Compound  Space group  Case  Functional  Remark  Result  lab value
trigonal K₂PbHfO₄  P3̄m1, trigonal  -  DFT-PBEsol  -  formation energy from the elements -1.57 eV per atom  -
trigonal HgBe₃S₃Se  P3m1, trigonal  -  PET-OMat-S (machine-learned potential)  without LO-TO splitting  highest-frequency Γ mode without LO–TO splitting 599 cm^-1  -
zincblende HgTe  -  P = 1 GPa  PET-OMat-S (machine-learned potential)  -  V/N 36.0 Å³ per atom  HgTe (F-43m) at ambient pressure: volume 33.70 Å³/atom (diffraction)
orthorhombic WMo  Cmm2, orthorhombic  -  LDA (VWN)  -  N(E) within ~0.2 eV of E_F 0.531 states/eV per atom  -
hexagonal MoWSe₄  P6̄m2, hexagonal  -  rev-vdW-DF2  -  calculated density 8.010 g/cm^3; average nearest-neighbor distance 2.543 Å; lattice parameter along the a axis 3.303 Å; unit-cell parameter c 13.07 Å; mean bond length between the Se site and its 3 nearest neighbours 2.543 Å  -
trigonal Ge₅Si₇  P3m1, trigonal  -  DFT-PBEsol  doubtful: the gap is so narrow that the bands may be crossed or inverted  computed lowest direct band-gap energy E_dir 0.388 eV  -
tetragonal La₂PtIn₅Ga₅  I4̄m2, tetragonal  -  DFT-PBE  -  formation energy from the elements -0.38 eV per atom  -
tetragonal LaSc₂S₄Br  P4/mmm, tetragonal  sheared by +4.5% between the [001] and [100] axes  DFT-PBEsol  -  hole effective mass m_h* harmonically averaged over directions 0.612 m0; E_strained − E_unstrained 1.217 meV/atom; shear stress 0.309 GPa  -
monoclinic Sr₄RhSbO₈  C2/m, monoclinic  uniaxially strained by +0.75% along [010]  DFT-PBEsol  -  maximum distance from Sb to its first-shell neighbors 2.016 Å; mean lateral strain ε_lat -0.150 %  -
cubic NaAsF₆  Fm3̄m, cubic  -  DFT-PBEsol  doubtful  hole effective mass m_h* harmonically averaged over directions 5.565 m0  -
monoclinic CoV₂S₂Se₂  Cm, monoclinic  +1% biaxial strain parallel to (001)  DFT (LDA)  -  maximum distance from V to its first-shell neighbors 2.802 Å; ε_zz (z normal to the (001) plane) -0.588 %  -
cubic In₄P₃N  P4̄3m, cubic  -  DFT (LDA)  -  K_0 82 GPa  -
hexagonal BiAs  P6₃/mmc, hexagonal  -  DFT-PBEsol  -  energy relative to the R3m phase 101.3 meV/atom  -
Li2SnN2  P-3m1  +1.5% uniaxial strain along [0001]  TPSS  -  E_strained − E_unstrained 1.090 meV/atom; uniaxial stress σ (positive in tension) 2.272 GPa  -
SnPtSe4  P21/m  -  DFT (LDA)  doubtful: the gap is so narrow that the bands may be crossed or inverted  computed lowest direct band-gap energy E_dir 0.249 eV  -
tetragonal KAg₂AsO₄  I4̄2m, tetragonal  -  DFT (r2SCAN)  -  computed lowest direct band-gap energy E_dir 1.360 eV  -
PdMg3  Pm-3m  -  DFT-PBE  -  formation energy from the elements -0.36 eV per atom  -
orthorhombic SnGeO₄  Cmmm, orthorhombic  -  DFT-PBEsol  -  frequency of the lowest Γ-point optical mode (negative values denote imaginary frequencies) 116.3 cm^-1  -
trigonal HfSi₃C₂Ge₂  P3m1, trigonal  -  rev-vdW-DF2  -  N(E) within ~0.2 eV of E_F 0.346 states/eV per atom  -
AgBP2S6  -  sheet, -0.75% biaxial strain in its plane  DFT-PBEsol  -  ionization energy 5.71 eV  -
RuCoNiSi6  P3m1  -0.75% biaxial strain in the (0001) plane  DFT-PBEsol  -  N(E) within ~0.2 eV of E_F 0.338 states/eV per atom  -
rhombohedral In₄Te₃  R3̄m, rhombohedral  -  PBE+D3(BJ)  -  calculated density 6.671 g/cm^3; average nearest-neighbor distance 3.067 Å; lattice parameter along the a axis 4.329 Å; unit-cell parameter c 38.75 Å; d_avg (In site to first-shell neighbours) 3.099 Å  -
trigonal Ge₂As₂Te₅  P3̄m1, trigonal  -2% biaxial strain parallel to (0001)  HSE06@PBE  -  computed VBM–CBM gap 0.36 eV  -
Rb2MnSe2  Ibam  +1.8% shear strain between [010] and [100]  DFT-PBE  -  net magnetic moment μ 1.00 μB/atom  -
orthorhombic CsCoNiF₆  Imma, orthorhombic  -  PBE+U  -  lattice parameter along the a axis 7.353 Å; b lattice parameter 7.396 Å; unit-cell parameter c 10.36 Å  -
MoGeC2  P3m1  +4.5% uniaxial strain along [0001]  DFT (LDA)  -  computed VBM–CBM gap 0.00 eV  -
monoclinic Cd₂Zn₆S₇Se  Cm, monoclinic  -0.75% biaxial strain parallel to (010)  PET-MAD-S 1.6 (machine-learned potential)  -  V/N 21.2 Å³ per atom  -
orthorhombic HfTa₂NbO₈  Imm2, orthorhombic  -  DFT (r2SCAN)  -  formation energy from the elements -3.06 eV per atom  -
BiSbTe₃  -  two-dimensional structure, under an in-plane biaxial strain of -3%  HSE06@PBE  doubtful: the step to a band edge, which was taken from another method's bands, may not hold here  ionization energy 4.79 eV  -
rhombohedral KNbO₃  R3m, rhombohedral  relaxed from the Cc phase  DFT-PBE  -  energy relative to the R3m phase -0.06 meV/atom  -
rhombohedral GaAl₆As₇  R3m, rhombohedral  sheared by +1.12% between the [0001] and [11̄00] axes  PET-MAD-S 1.6 (machine-learned potential)  -  E_strained − E_unstrained 0.300 meV/atom; shear stress 0.384 GPa  -
trigonal Ga₃SbN₄  P3m1, trigonal  lattice fixed to that of Ga₃AlN₄  hybrid DFT (HSE06)  -  computed VBM–CBM gap 0.00 eV  -